First-principles data

Crystal, Symmetry, Case, lab value, Method, Remark, Result
Fe₃Mn₂, "C2/m, no. 12", -, -, MEAM (force field), -, volume per atom 12.0 Å³/atom
ZnBi, Pbca, "(010) surface, 12.2 Å film", -, PBE, -, mean nearest-neighbour distance 2.696 Å; distance between the top and bottom atomic planes of the slab 10.21 Å; closest atom–atom distance 2.615 Å
(010) HfPtSi surface, "Pnma, no. 62", 7.7 Å thick, -, PBE, -, vacuum work function 4.55 eV
Hf2TiN3, P-3m1, "neutral N vacancy (next to 3 Hf and 3 Ti), 24-atom cell, from the pure elements", -, PET-MAD-S 1.6 (machine-learned potential), -, ΔE_f 3.12 eV
GeSiO4, Pmmm, "B substituting for Ge (site 2 of 2), 1 in 6", -, PBEsol, doubtful, net spin magnetisation per cell 0.210 Bohr magnetons; maximum local spin moment 0.032 Bohr magnetons
chalcopyrite CGSe, "I4̄2d, no. 122", -, "volume 21.76 Å³/atom (293 K, diffraction)", SevenNet-l3i5 (machine-learned potential), -, volume per atom 22.6 Å³/atom
ordered GaSe₀.₅S₀.₅, "R3m, no. 160", -, -, HSE06@PBE, -, computed E_g^dir 1.691 eV
ordered W₀.₂₅Mo₀.₇₅S₀.₇₅Se₁.₂₅, "P3m1, no. 156", "neutral S vacancy (site 3 of 3), 36-atom cell, chemical potentials of the pure elements", -, PBE, doubtful: it includes the strain energy of another functional's geometry, ΔE_f 2.96 eV